DFT results

At the SevenNet-0 (machine-learned potential) level, CdZn9 (Amm2) (under biaxial strain of +1.5% in the (001) plane) shows a strain energy of 0.686 meV/atom and an average in-plane stress (σxx + σyy)/2 (tensile > 0) of 0.410 GPa. According to PBE0@PBE, a sheet of TlI (+1.5% biaxial strain in its plane) has an electron affinity (EA) of 1.96 eV. At the PBE+D3(BJ) level, BrCs3I2 (C2/m) (P = 6 GPa) shows a cell volume per atom of 35.8 Å³/atom. At the HSE06@PBE level, AlIn5P6 (Pm) ((001) in-plane biaxial strain of +2%, no out-of-plane cell relaxation) shows a computed band-gap energy of 1.17 eV. Experiment gives Cl6Cs2LiY (Fm-3m) at ambient pressure a volume of 28.82 Å³/atom (diffraction). According to PET-OMat-S+D3(BJ) (machine-learned potential), elpasolite Cl6Cs2LiY (P = 6 GPa) has a cell volume per atom of 24.0 Å³/atom. At the WC level, InLiSb2Sn (P-4m2) shows a formation energy per atom of -0.01 eV per atom. Experimentally, Co (Fm-3m) has a Debye temperature of 410 K (cubic). According to DFT-PBE, fcc Co has a Debye temperature from elastic constants of 497.2 K. According to PBE+D3, BaSi2 (P6/mmm) has a density of states within about 0.2 eV of the Fermi energy of 0.529 states/eV per atom and an avg. Fermi velocity vF of 5.620 10⁵ m/s.